With PBEsol, we obtain for WVO₅ (No. 107) (pressure: 1.5 GPa) a lattice constant a of 5.081 Å, a lattice constant c of 8.852 Å, a density of 4.575 g/cm³, a mean distance to the nearest neighbour of 1.806 Å, a shortest distance from V to its first shell of neighbours of 1.776 Å and a longest distance from V to its first shell of neighbours of 1.820 Å. With PBE, we obtain for orthorhombic La-123 (biaxially strained by +1.5% in the (001) plane) a volume of 15 Å³ per atom. Calculations on SnGe₃ (No. 164) (biaxially strained by +1.5% in the (0001) plane) with HSE06 (remark: doubtful: the step to a band edge, which was taken from another method's bands, may not hold here) yield a calculated band gap of 0.0 eV. With r2SCAN+D3(BJ)-ATM+SOC, we obtain for NbBi2O6 (Pbca) (at 5 GPa) a density of states within about 0.4 eV of the Fermi level of 0.378 states/eV per atom. Calculations on Pt₂Fe (No. 164) with MS2 yield a net magnetic moment of 1.3 μB per atom. Calculations on Al₂In₃Sb₅ (No. 5) (cell parameters taken from Ga₃Al₂Sb₅) with PBE+D3(BJ) yield a hole mass (harmonic mean over directions) of 0.139 m_e. In the lab, PtGe (Pnma) shows a = 5.75, b = 3.72, c = 6.11 Å (powder, X-ray diffraction, on the paper's own axes). With PBE, we obtain for MnP-type PtGe (Pnma) (+2% uniaxial strain along [010]) a lattice constant a of 5.784 Å, a lattice constant b of 3.818 Å, a lattice constant c of 6.144 Å, a density of 13.11 g/cm³, a mean distance to the nearest neighbour of 2.509 Å and a shortest distance from Pt to its first shell of neighbours of 2.509 Å. Experiment gives PbSnO3 (phase not stated) a density of 8.1 g/cm³. With r2SCAN, we obtain for cubic perovskite lead metastannate (No. 221) a lattice constant a of 4.076 Å, a density of 9.171 g/cm³, a mean distance to the nearest neighbour of 2.207 Å, a shortest distance from Sn to its first shell of neighbours of 2.038 Å and a longest distance from Sn to its first shell of neighbours of 2.038 Å. With r2SCAN, we obtain for Sr₂OCl₂ (No. 65) (cell parameters taken from Ba₂OCl₂) a mean electron effective mass of 0.43 electron masses. With PBEsol, we obtain for Hf₂SrBaO₆ (No. 225) (biaxially strained by +0.8% in the (110) plane) an energy relative to the unstrained cell of 1.743 meV/atom and a mean in-plane stress, positive in tension of 2.671 GPa. With AM05, we obtain for LiZnN (lithium zinc nitride) (No. 215) a hole mass (harmonic mean over directions) of 0.425 m_e. With r2SCAN+D3(BJ), we obtain for MoRu3 (P63/mmc) (+3% biaxial strain in the (0001) plane) a density of states within about 0.2 eV of the Fermi level of 0.947 states/eV per atom, an energy relative to the unstrained cell of 44.21 meV/atom and a mean in-plane stress, positive in tension of 15.57 GPa. Calculations on Al₂PSb (No. 160) (ε_[0001] = -2%, uniaxial) with GLLB-SC yield a hole mass (harmonic mean over directions) of 0.258 m_e. With PBE, we obtain for rocksalt titanium nitride (No. 225) (ε_[111] = +1%, uniaxial) a lowest optical phonon at the zone centre (negative if imaginary) of 497.0 cm⁻¹. Calculations on VAlC₂ (No. 156) (biaxially strained by +1% in the (0001) plane) with LDA yield a density of states within about 0.2 eV of the Fermi level of 0.281 states/eV per atom. Calculations on Zr₂SrBaO₆ (No. 123) (biaxially strained by +1.5% in the (001) plane) with PBE (remark: doubtful) yield a hole mass (harmonic mean over directions) of 1.253 m_e. With GFN1-xTB (tight binding), we obtain for MoWS₃Se (No. 156) (ε_[0001] = -3%, uniaxial) (remark: doubtful: it relaxed to a cell whose proportions differ from the given one's by over 8%) a volume of 17 Å³ per atom. Calculations on Ti₃C₂ MXene (No. 194) with MACE-MPA-0 (machine-learned potential) yield a volume of 13 Å³ per atom. Calculations on LaMgSi (I41md) (on the lattice of LaAlSi) with LAK yield a density of states within about 0.2 eV of the Fermi level of 0.740 states/eV per atom. With PBE, we obtain for PbHfO2S (P4/mmm) (at 5 GPa) a hole mass (harmonic mean over directions) of 0.295 m_e. With PBEsol, we obtain for Sc₂YN₃ (No. 11) a shear modulus (Hill average) of 144.9 GPa, a Young's modulus (Hill average) of 347.7 GPa, a Poisson's ratio (Hill average) of 0.200, a longitudinal speed of sound in a polycrystal of 8.781 km/s, a transverse speed of sound in a polycrystal of 5.380 km/s and an elastic Debye temperature of 768.0 K. When unstrained SnSe2 (P-3m1) is measured, the smallest direct gap is 1.62 eV (optical measurement). Calculations on 1T-tin diselenide (No. 164) (ε_[11̄00] = -2%, uniaxial) with HSE06@PBE yield a calculated smallest direct gap of 1.665 eV. With vdW-DF-cx, we obtain for AlB₂N₃ (No. 42) a calculated smallest direct gap of 3.411 eV. With PBEsol, we obtain for Ge₂ZrTiO₆ (No. 25) a longest distance from Ti to its first shell of neighbours of 1.710 Å.